Calculated properties

Formula; Symmetry; System; Functional; Remark; Cell volume per atom [Å³/atom]; experimental value
Ga2AlAs3; Imm2; -; PET-OMAD-S (machine-learned potential); -; 23; -
CoNi; P2/m, no. 10; -; PBEsol; -; 10; -
InGaAsSb; Pmm2, no. 25; -; r²SCAN; -; 29; -
Y2ScNbO7; Cm, no. 8; biaxially strained by -1.2% in the (010) plane; PBE; -; 16; -
Hf2TaTiO8; P-4m2, no. 115; -; MACE-MPA-0 (machine-learned potential); -; 11; -
hcp Mg; P63/mmc; -; revTPSS; -; 23; volume = 23.24 Å³/atom (diffraction)
B1 ScSe; -; -; LDA; -; 19; volume = 20.09 Å³/atom (diffraction)
hexagonal BN; -; -; GFN1-xTB (tight binding); -; 9; volume = 9.04 Å³/atom (diffraction)
wurtzite InN; P6_3mc, no. 186; biaxially strained by +3% in the (0001) plane; PW91; -; 17; unstrained InN (P63mc): volume = 15.39 Å³/atom (diffraction)
GeTiO3; P4mm, no. 99; -; optB88-vdW; -; 13; -
TiMoCo2Si2; Pmc21; -; PBE; -; 13; -
Li8S3O; Pm-3m, no. 221; biaxially strained by +1.5% in the (001) plane; PBE; -; 14; -
HfZr3S8; P-4m2; -; PET-MAD-S 1.6 (machine-learned potential); -; 21; -
Mn5Ga3B; P63/mcm; -; PBE; -; 12; -
Nb2O5; Pbam, no. 55; biaxially strained by +1.5% in the (001) plane; PBE; -; 18; unstrained Nb2O5 (C2/c): volume = 11.91 Å³/atom (diffraction)
Ba2Hf2P3Cl3; P-6m2, no. 187; -; PBEsol; -; 24; -
CoNi2Mn; P2/m, no. 10; -; SevenNet-l3i5 (machine-learned potential); -; 11; -
Cd2SeTe; R-3m, no. 166; -; revPBE; -; 27; -
InAl2P3; P3m1; at 6 GPa; GFN1-xTB (tight binding); -; 21; -
CuAu-ordered CuInSe2; -; -; PET-OMAD-S (machine-learned potential); -; 24; CuInSe2 (I-42d): volume = 24.30 Å³/atom (293 K, diffraction)
SrAgNiAs2; I-4m2; -1% biaxial strain in the (001) plane; PBEsol; -; 19; -
MnCoPtNi5; Pmmm; -0.5% biaxial strain in the (001) plane; PET-OMat-S (machine-learned potential); -; 12; -
PdAuSn8; C222, no. 21; biaxially strained by +1% in the (001) plane; PBEsol; -; 24; -
C15 MgCu2; -; -; RPBE; -; 15; volume = 14.42 Å³/atom (diffraction)
GaAlAsSb; P3m1, no. 156; -; PBE; -; 27; -
face-centered cubic Cu; -; -; SCAN; -; 11; volume = 11.81 Å³/atom (diffraction)
HfTi4N5; Immm; -; MACE-MPA-0 (machine-learned potential); -; 10; -
SnSi2O6; C222, no. 21; at a pressure of 4 GPa; PBE; -; 16; -
Co4NiSi10; R-3m, no. 166; -; r²SCAN; -; 13; -
wurtzite ZnS; P6_3mc, no. 186; biaxially strained by -1.5% in the (0001) plane; PET-OMat-S (machine-learned potential); -; 20; unstrained ZnS (P63mc): volume = 19.81 Å³/atom (diffraction)
Sr2ZrTiO6; P4mm, no. 99; -; rigid-ion Morse (force field); doubtful; 13; -
2H-AlP; -; uniaxial [1-100] strain of +2%; PET-OMat-S+D3(BJ) (machine-learned potential); -; 20; -